DFT results

NiCu₂Zn₃ (101̄0) surface in P3̄m1, 7.1 Å film; PBEsol; work function: 4.66 eV
Al₂B₂PSb₂As in Cm; PBEsol (remark: doubtful: it relaxed to a cell whose proportions differ from the given one's by over 8%); volume: 19.5 Å³/atom
WTe₂ in P6̄m2, 2D sheet, 3 layers; TASK; ionization energy: 4.56 eV
Sc₁₆S₈AsSe₁₅ in C2; PBEsol; calculated gap between filled and empty levels: 0.000 eV
In₂GaPAs₂ in P3m1, neutral phosphorus on the gallium site (P_Ga) (next to 3 As and 1 P), 48-atom cell, from the pure elements; MACE-MPA-0+D3(BJ) (machine-learned potential); defect formation energy: 1.88 eV
ScRuNiSi2 in I-4m2, (100) surface, 9.6 Å film; r2SCAN; mean distance to the nearest neighbour: 2.400 Å; distance between the film's outermost nuclei: 7.961 Å; shortest distance between two atoms: 2.241 Å
ordered CsBr₀.₆I₀.₄ in C2/m, neutral fluorine interstitial (Fᵢ), 30-atom cell; vdW-DF2; net spin moment of the cell: 0.907 μB; largest spin moment on one atom: 0.099 μB
Fe₆Ga₂Al in C2/m, neutral aluminum on the gallium site (Al_Ga), 27-atom cell; HISS (remark: doubtful: the cells may be in different spin or electronic states, so their differences needn't come from the stated change); density of states within about 0.4 eV of the Fermi level: 0.208 states/eV per atom; spin polarisation near the Fermi level: -8.01 %; net spin moment of the cell: 48.4 μB; largest spin moment on one atom: 2.944 μB
NdCo₂P₂ in I4/mmm; PBEsol; density of states within about 0.2 eV of the Fermi level: 1.704 states/eV per atom; spin polarisation near the Fermi level: 74.44 %; largest spin moment on one atom: 3.103 μB; vs lab value: ordered moment = 2.78 μB (for Nd, 2 K, neutron powder diffraction)
ZrMoSeTe₃ in P3m1, neutral tellurium vacancy defect (Vac_Te) (site 3 of 3), 24-atom cell; HSE06 (remark: doubtful: the average over energy may be far from the value at the Fermi level itself, and can even change the other way); density of states within about 0.4 eV of the Fermi level: 0.149 states/eV per atom
AlPS₄ in C2/m, 2D sheet, 3 layers; r2SCAN+D4; electron affinity: 3.86 eV
ordered Sn₀.₅Si₁.₅GeC (110) surface in Fmm2, 7.4 Å film; HSE06 (remark: doubtful: it includes the strain energy of another functional's geometry); surface energy: 1.00 J/m2
VCoAs (001) surface in Pnma, 3.4 Å film; LDA; net moment: 0.00 μB/atom
ordered Sr₁.₅Ca₀.₅RhAgN in Fmmm; r2SCAN; transverse speed of sound in a polycrystal: 2.497 km/s; elastic Debye temperature: 298.2 K
CrPt₂ in Fmmm, neutral platinum vacancy defect (Vac_Pt), 36-atom cell, Cr-rich; r2SCAN+rVV10 (remark: doubtful: it includes the strain energy of another functional's geometry); defect formation energy: 1.82 eV
TiSn₂ (010) surface in Fddd, 7.3 Å film; HSE06; work function: 4.12 eV
AlNbO₄ in C2/c, neutral niobium vacancy defect (Vac_Nb), 24-atom cell, from the pure elements; HSE06 (remark: doubtful: it includes the strain energy of another functional's geometry); defect formation energy: 17.23 eV
ordered Cd₀.₂Hg₀.₄Zn₀.₄Se (100) surface in I4̄m2, 6.3 Å film; HSE06; surface energy: 0.29 J/m2
hexagonal MnCoGe in P63/mmc, Bi substituting for Mn, 1 in 12; r2SCAN+rVV10; substitution energy: 3.99 eV
CaMg₃F₈ in Immm; PBE0; shear modulus (Hill average): 39.90 GPa; Young's modulus (Hill average): 104.1 GPa; energy of mixing from MgF2 and CaF2 in the P42/mnm structure: 32.09 meV/atom; Poisson's ratio (Hill average): 0.304; longitudinal speed of sound in a polycrystal: 6.870 km/s; transverse speed of sound in a polycrystal: 3.644 km/s
BaRuIrAs2, (100) film, about 8 Å thick, with Rh for the outermost Ru; LDA; work function: 3.82 eV
EuCdSn (101̄0) surface in P6₃mc, 8.5 Å film; HISS; work function: 4.49 eV
Cu₃NiTe₄ in P4̄3m, bismuth on the tellurium site (Bi_Te), 1 in 16; mBEEF; density of states within about 0.4 eV of the Fermi level: 0.696 states/eV per atom
InAl5As6 in C2, (100) surface, 12.2 Å film; HSE06 (remark: doubtful: it includes the strain energy of another functional's geometry); surface energy: 0.80 J/m2